Computed values

When Nb (niobium) (under biaxial strain of -1.5% in the (001) plane) is calculated with EAM (force field), the V/N is 17.9 Å^3/atom. Experiment gives unstrained Nb (Im-3m) a volume of 18.56 Å³/atom (diffraction).